At the RPBE level, Mo4Hf9B(10-10) surface [P63/mmc] shows an energy of oxygen adsorption with the revised Perdew–Burke–Ernzerhof (RPBE) functional of -3.18 eV, an energy of carbon adsorption with the revised Perdew–Burke–Ernzerhof (RPBE) functional of 0.23 eV and a carbon adsorption energy minus oxygen adsorption energy calculated with the RPBE functional of 3.41 eV.
According to r²SCAN, K2Ag2GeS4 [Fddd] has a volume per atom of 25.0 Å³/atom. Experimentally, K2Ag2GeS4 (C2/c) has a volume of 24.66 Å³/atom (diffraction).
At the r²SCAN level, Cu32B [Pm-3m] (no spin) shows a volume per atom of 11.4 Å³/atom.
At the HSE level, TaLiO2 [P63/mmc] shows a calculated Eg^dir of 2.72 eV.